{"compound": "ordered MgHf0.5Zr0.5N2", "space_group": "No. 10", "system": "+1.2% biaxial strain in the (010) plane", "method": "MS1", "atomic volume [Å3/atom]": 11.5}
{"compound": "La3O4I", "space_group": "No. 123", "method": "PBEsol", "atomic volume [Å3/atom]": 20.3}
{"compound": "NbRu2Ni", "space_group": "No. 123", "method": "r2SCAN+rVV10", "atomic volume [Å3/atom]": 13.6}
{"compound": "Sc4GaAs5", "space_group": "No. 44", "method": "HISS+SOC", "atomic volume [Å3/atom]": 27.2}
{"compound": "AuCd-type NbPt", "method": "r2SCAN", "atomic volume [Å3/atom]": 16.2}
{"compound": "Cd4STe3", "space_group": "Amm2", "method": "MS-PBEl", "atomic volume [Å3/atom]": 33.0}
{"compound": "MgLa2O4", "space_group": "No. 74", "method": "PET-OMAD-S (machine-learned potential)", "atomic volume [Å3/atom]": 16.0}
{"compound": "3R-YCuO2", "system": "-1% uniaxial strain along [11-20]", "method": "r2SCAN+D3(BJ)", "atomic volume [Å3/atom]": 15.1}
{"compound": "COS (carbonyl sulphide)", "space_group": "No. 160", "system": "at 4.5 GPa", "method": "LDA", "atomic volume [Å3/atom]": 14.5}
{"compound": "TlGa3Al2As6", "space_group": "No. 156", "method": "SevenNet-0 (machine-learned potential)", "atomic volume [Å3/atom]": 25.2}
{"compound": "Cu2HgBrCl2I", "space_group": "No. 1", "system": "+0.8% biaxial strain in the (001) plane", "method": "PET-OMat-S (machine-learned potential)", "atomic volume [Å3/atom]": 28.8}
{"compound": "YNbSe4", "space_group": "No. 88", "method": "TM", "atomic volume [Å3/atom]": 25.9}
{"compound": "CaTiPt2In", "space_group": "No. 119", "method": "PET-MAD-S 1.6 (machine-learned potential)", "atomic volume [Å3/atom]": 20.8}
{"compound": "In4NAs2P", "space_group": "R3m", "method": "PET-OMAD-S (machine-learned potential)", "atomic volume [Å3/atom]": 24.1}
{"compound": "ordered In0.75Ga0.25As", "space_group": "No. 115", "system": "+1.5% biaxial strain in the (110) plane", "method": "LC-ωPBE", "atomic volume [Å3/atom]": 25.8}
{"compound": "InNbO4", "space_group": "P21212", "method": "PET-OMAD-S (machine-learned potential)", "atomic volume [Å3/atom]": 12.1, "lab value": "InNbO4 (P2/c): volume = 11.96 Å³/atom (diffraction)"}